Computed values

delta-TaN [Fm-3m] was studied in PET-OMAD-S (machine-learned potential), where its shear modulus (Hill average) equals 152.6 GPa, its Young's modulus (Hill average) equals 402.9 GPa, its elastic constant C11 equals 729.1 GPa, its elastic constant C12 equals 195.8 GPa, its elastic constant C44 equals 103.1 GPa and its Poisson's ratio (Hill average) equals 0.320. In the lab, TaN (hexagonal) shows a Young's modulus of 590 GPa.

Zn2SeO [P-4m2] was studied in PBEsol, where its shear modulus (Hill average) equals 31.07 GPa, its Young's modulus (Hill average) equals 83.97 GPa, its elastic constant C11 equals 158.3 GPa, its elastic constant C12 equals 70.05 GPa and its elastic constant C13 equals 79.09 GPa.

TiCo3CuAl intermetallic [Amm2] was studied in MACE-MPA-0 (machine-learned potential), where its shear modulus (Hill average) equals 58.00 GPa, its Young's modulus (Hill average) equals 155.7 GPa, its Poisson's ratio (Hill average) equals 0.342, its longitudinal speed of sound in a polycrystal equals 5.824 km/s, its transverse speed of sound in a polycrystal equals 2.854 km/s and its elastic Debye temperature equals 414.0 K.

Bi3O4Cl [P4/mmm] was studied in MACE-MPA-0 (machine-learned potential), where its shear modulus (Hill average) equals 21.74 GPa, its Young's modulus (Hill average) equals 58.76 GPa, its elastic constant C11 equals 141.7 GPa, its elastic constant C12 equals 78.92 GPa, its elastic constant C13 equals 33.32 GPa and its elastic constant C33 equals 74.06 GPa.

TaNi3 [Pm-3m] was studied in PET-OMat-S (machine-learned potential), where its shear modulus (Hill average) equals 56.02 GPa, its Young's modulus (Hill average) equals 154.6 GPa, its elastic constant C11 equals 271.8 GPa, its elastic constant C12 equals 185.6 GPa, its elastic constant C44 equals 66.77 GPa and its Poisson's ratio (Hill average) equals 0.380.

silver manganese antimonide (Ag5Mn2Sb) [I4mm] was studied in SevenNet-0 (machine-learned potential) (remark: doubtful: it relaxed to a cell whose proportions differ from the given one's by over 8%), where its shear modulus (Hill average) equals 10.02 GPa, its Young's modulus (Hill average) equals 28.76 GPa and its Poisson's ratio (Hill average) equals 0.435.

Ca2AuCu4As3 [P-4m2] was studied in PET-OMAD-S (machine-learned potential), where its shear modulus (Hill average) equals 21.55 GPa, its Young's modulus (Hill average) equals 59.66 GPa, its elastic constant C11 equals 119.9 GPa, its elastic constant C12 equals 50.04 GPa, its elastic constant C13 equals 76.20 GPa and its elastic constant C33 equals 148.1 GPa.

Within MACE-MPA-0 (machine-learned potential), Zr3Fe2Cu intermetallic [P4/mmm] is found to have a shear modulus (Hill average) of 38.33 GPa, a Young's modulus (Hill average) of 103.9 GPa, an elastic constant C11 of 186.8 GPa, an elastic constant C12 of 70.29 GPa, an elastic constant C13 of 96.26 GPa and an elastic constant C33 of 175.9 GPa.

lanthanum indium bismuth telluride (LaIn2BiTe4) [P2/m] was studied in PET-OMat-S (machine-learned potential), where its shear modulus (Hill average) equals 13.74 GPa, its Young's modulus (Hill average) equals 34.90 GPa, its Poisson's ratio (Hill average) equals 0.270, its longitudinal speed of sound in a polycrystal equals 2.655 km/s, its transverse speed of sound in a polycrystal equals 1.491 km/s and its elastic Debye temperature equals 148.9 K.

Within MACE-MPA-0 (machine-learned potential), LaCeMn2Al6 intermetallic [Fm-3m] is found to have a shear modulus (Hill average) of 62.39 GPa, a Young's modulus (Hill average) of 153.8 GPa, an elastic constant C11 of 236.2 GPa, an elastic constant C12 of 25.61 GPa, an elastic constant C44 of 43.33 GPa and a Poisson's ratio (Hill average) of 0.232.

NbNi7 intermetallic [Fm-3m] was studied in MACE-MPA-0 (machine-learned potential), where its shear modulus (Hill average) equals 88.82 GPa, its Young's modulus (Hill average) equals 234.3 GPa, its elastic constant C11 equals 287.1 GPa, its elastic constant C12 equals 180.5 GPa, its elastic constant C44 equals 125.0 GPa and its Poisson's ratio (Hill average) equals 0.319.

Within PET-OMat-S (machine-learned potential), AlCo2Cu5 intermetallic [C2/m] is found to have a shear modulus (Hill average) of 53.09 GPa, a Young's modulus (Hill average) of 142.0 GPa, a Poisson's ratio (Hill average) of 0.337, a longitudinal speed of sound in a polycrystal of 5.144 km/s, a transverse speed of sound in a polycrystal of 2.549 km/s and an elastic Debye temperature of 374.6 K.

Rb2ZnCl2Br2 [I4/mmm] was studied in SevenNet-l3i5 (machine-learned potential), where its shear modulus (Hill average) equals 5.25 GPa, its Young's modulus (Hill average) equals 14.12 GPa, its elastic constant C11 equals 25.72 GPa, its elastic constant C12 equals 9.48 GPa, its elastic constant C13 equals 9.68 GPa and its elastic constant C33 equals 26.79 GPa.

Cu2CdSiSe2Te2 [Fmm2] was studied in MACE-MPA-0 (machine-learned potential), where its shear modulus (Hill average) equals 18.72 GPa, its Young's modulus (Hill average) equals 49.88 GPa, its Poisson's ratio (Hill average) equals 0.332, its longitudinal speed of sound in a polycrystal equals 3.704 km/s, its transverse speed of sound in a polycrystal equals 1.857 km/s and its elastic Debye temperature equals 209.3 K.

yttrium scandium selenide (YScSe) [P4/nmm] (keeping the YScTe lattice) was studied in PET-MAD-S 1.6 (machine-learned potential), where its shear modulus (Hill average) equals 20.89 GPa, its Young's modulus (Hill average) equals 54.50 GPa, its elastic constant C11 equals 64.12 GPa, its elastic constant C12 equals 52.54 GPa, its elastic constant C13 equals 29.72 GPa and its elastic constant C33 equals 68.18 GPa.

Mo4Al3 intermetallic [Fmmm] was studied in MACE-MPA-0 (machine-learned potential), where its shear modulus (Hill average) equals 75.14 GPa, its Young's modulus (Hill average) equals 201.3 GPa, its Poisson's ratio (Hill average) equals 0.340, its longitudinal speed of sound in a polycrystal equals 6.573 km/s, its transverse speed of sound in a polycrystal equals 3.237 km/s and its elastic Debye temperature equals 435.2 K.

GdCoGe3 [Pmn21] was studied in PET-OMat-S (machine-learned potential), where its shear modulus (Hill average) equals 49.20 GPa, its Young's modulus (Hill average) equals 124.8 GPa, its energy relative to the I4mm structure equals 52.35 meV/atom, its Poisson's ratio (Hill average) equals 0.269, its longitudinal speed of sound in a polycrystal equals 4.474 km/s and its transverse speed of sound in a polycrystal equals 2.516 km/s.

Within MACE-MPA-0+D3(BJ) (machine-learned potential), ScTaO4 [P1] is found to have a shear modulus (Hill average) of 76.32 GPa, a Young's modulus (Hill average) of 198.9 GPa, a highest zone-centre vibration of the computed cell of 841.8 cm⁻¹, an energy relative to the P2/c order of 41.79 meV/atom, a Poisson's ratio (Hill average) of 0.303 and a longitudinal speed of sound in a polycrystal of 6.302 km/s.

Within PET-OMat-S (machine-learned potential), tantalum niobium boride (Ta2NbB6) [R-3m] is found to have a shear modulus (Hill average) of 205.6 GPa, a Young's modulus (Hill average) of 497.9 GPa, an elastic constant C11 of 589.0 GPa, an elastic constant C12 of 117.2 GPa, an elastic constant C13 of 188.0 GPa and an elastic constant C33 of 426.5 GPa.

Within PBEsol, chalcopyrite CdGeAs2 [I-42d] is found to have a shear modulus (Hill average) of 28.71 GPa, a Young's modulus (Hill average) of 74.41 GPa, an elastic constant C11 of 89.05 GPa, an elastic constant C12 of 47.60 GPa, an elastic constant C13 of 48.52 GPa and an elastic constant C33 of 80.13 GPa. Measurements on it find a shear modulus of 29.5 GPa, a Young's modulus of 74 GPa, a C11 of 98 GPa (single crystal), a C12 of 59.6 GPa (chalcopyrite, single crystal, 290 K, ultrasonic wave velocity), a C13 of 59.7 GPa (chalcopyrite, single crystal, 290 K, ultrasonic wave velocity) and a C33 of 83.4 GPa (chalcopyrite, single crystal, 290 K, ultrasonic wave velocity).

ordered Ga0.4Sc0.6N [C2/m] was studied in SevenNet-l3i5 (machine-learned potential), where its shear modulus (Hill average) equals 110.7 GPa, its Young's modulus (Hill average) equals 282.1 GPa, its Poisson's ratio (Hill average) equals 0.274, its longitudinal speed of sound in a polycrystal equals 8.270 km/s, its transverse speed of sound in a polycrystal equals 4.612 km/s and its elastic Debye temperature equals 687.7 K.

RhCuZn4 intermetallic [C2/m] was studied in PET-OMAD-S (machine-learned potential), where its shear modulus (Hill average) equals 39.68 GPa, its Young's modulus (Hill average) equals 108.2 GPa, its Poisson's ratio (Hill average) equals 0.363, its longitudinal speed of sound in a polycrystal equals 4.502 km/s, its transverse speed of sound in a polycrystal equals 2.087 km/s and its elastic Debye temperature equals 297.6 K.

Within MACE-MPA-0 (machine-learned potential), yttrium cobalt iron germanide (YCoFeGe2) [I-4m2] is found to have a shear modulus (Hill average) of 62.44 GPa, a Young's modulus (Hill average) of 160.7 GPa, an elastic constant C11 of 193.6 GPa, an elastic constant C12 of 60.71 GPa, an elastic constant C13 of 104.8 GPa and an elastic constant C33 of 223.4 GPa.

RbCaSbI6 [P312] was studied in r²SCAN, where its shear modulus (Hill average) equals 3.79 GPa, its Young's modulus (Hill average) equals 10.03 GPa, its elastic constant C11 equals 20.55 GPa, its elastic constant C12 equals 11.05 GPa and its elastic constant C13 equals 7.17 GPa.

Within r²SCAN+rVV10, RuF2Cl2 [Cmmm] (remark: not the ground state) is found to have a shear modulus (Hill average) of 16.06 GPa, a Young's modulus (Hill average) of 40.17 GPa, a largest spin moment on one atom of 1.536 μB and a Poisson's ratio (Hill average) of 0.250.

KMnBiCl6 [P312] was studied in PBEsol, where its shear modulus (Hill average) equals 6.22 GPa, its Young's modulus (Hill average) equals 16.50 GPa, its elastic constant C11 equals 34.32 GPa, its elastic constant C12 equals 19.72 GPa, its elastic constant C13 equals 11.00 GPa and its elastic constant C33 equals 13.47 GPa.

nickel tin antimonide (Ni4Sn3Sb) [C2/m] was studied in SevenNet-l3i5 (machine-learned potential), where its shear modulus (Hill average) equals 33.77 GPa, its Young's modulus (Hill average) equals 92.34 GPa, its highest zone-centre vibration of the computed cell equals 255.7 cm⁻¹, its energy relative to the Pmm2 order equals -4.191 meV/atom, its Poisson's ratio (Hill average) equals 0.367 and its longitudinal speed of sound in a polycrystal equals 4.356 km/s.

Within MACE-MPA-0 (machine-learned potential), barium cobalt osmium oxide (Ba2CoOsO6) [Fm-3m] (remark: not the ground state) is found to have a shear modulus (Hill average) of 44.11 GPa, a Young's modulus (Hill average) of 116.1 GPa, a Poisson's ratio (Hill average) of 0.316, a longitudinal speed of sound in a polycrystal of 4.699 km/s, a transverse speed of sound in a polycrystal of 2.437 km/s and an elastic Debye temperature of 338.1 K.

Within r²SCAN+rVV10, tin lead oxide (SnPb3O6) [R3] is found to have a shear modulus (Hill average) of 26.30 GPa, a Young's modulus (Hill average) of 67.77 GPa, an elastic constant C11 of 156.3 GPa, an elastic constant C12 of 77.38 GPa and an elastic constant C13 of 39.78 GPa.

Within PET-OMat-S (machine-learned potential), sodium zinc manganese chloride (Na2ZnMnCl6) [R3] is found to have a shear modulus (Hill average) of 9.52 GPa, a Young's modulus (Hill average) of 26.02 GPa, an elastic constant C11 of 49.99 GPa, an elastic constant C12 of 29.66 GPa, an elastic constant C13 of 19.88 GPa and an elastic constant C33 of 55.28 GPa.

Within PET-OMat-S (machine-learned potential), HfIr3 [Pm-3m] is found to have a shear modulus (Hill average) of 156.6 GPa, a Young's modulus (Hill average) of 393.8 GPa, an elastic constant C11 of 415.0 GPa, an elastic constant C12 of 198.7 GPa, an elastic constant C44 of 200.6 GPa and a Poisson's ratio (Hill average) of 0.258.

Within PBEsol, Y2S3 [P21/m] (on the lattice of Bi2S3) is found to have a shear modulus (Hill average) of 18.53 GPa, a Young's modulus (Hill average) of 42.99 GPa, a Poisson's ratio (Hill average) of 0.160, a longitudinal speed of sound in a polycrystal of 3.760 km/s and a transverse speed of sound in a polycrystal of 2.392 km/s.